Simulation summary

| compound | symmetry | case | expt. | functional | remark | highest zone-center phonon [cm-1] |
|---|---|---|---|---|---|---|
| Hf3Pt2NiGe3 | P3m1, No. 156 | - | - | PET-OMat-S+D3(BJ) (machine-learned potential) | without LO-TO splitting | 255 |
| Cd5MgSSe5 | P3m1, No. 156 | - | - | PET-MAD-S 1.6 (machine-learned potential) | without LO-TO splitting | 319 |
| BaGa2HfO6 | R-3 | - | - | MACE-MPA-0+D3(BJ) (machine-learned potential) | without LO-TO splitting | 612 |
| FeCdIn5 | Ama2, No. 40 | - | - | PET-OMat-S (machine-learned potential) | without LO-TO splitting | 188 |
| Al2TaC2 | Immm, No. 71 | - | - | HISS | without LO-TO splitting | 743 |
| WRu2Co | R-3m, No. 166 | - | - | PET-OMat-S (machine-learned potential) | without LO-TO splitting | 227 |
| B1 lithium chloride | - | - | LiCl (Fm-3m): highest zone-centre phonon 201 cm⁻¹ (film, far-infrared transmission) | DFT-LDA | without LO-TO splitting | 229 |
| Hf5C4O | Immm, No. 71 | - | - | GGA-PBEsol | without LO-TO splitting | 639 |
| Li3AuI4 | Amm2, No. 38 | - | - | GGA-PBEsol | without LO-TO splitting | 332 |
| palladium sulfide | P63/mmc, No. 194 | -2% equibiaxial strain in (0001) | unstrained PdS (tetragonal PdS, P42/m): highest zone-centre phonon 400.1 cm⁻¹ (ceramic, 10 K, Raman scattering) | r²SCAN | without LO-TO splitting | 224 |
| FeCo2Te4 | C2/m, No. 12 | - | - | PET-OMat-S (machine-learned potential) | without LO-TO splitting | 219 |
| C14H20CuF12N2O2 | P2/c, No. 13 | pressure: 1.5 GPa | - | r2SCAN+D3(BJ) | without LO-TO splitting | 3478 |